Benchmark for Li3In(BO3)2 (P21/c)

Volume
- calculated, r2SCAN: 9.72 Å³/atom
- experiment: 9.67 Å³/atom (diffraction)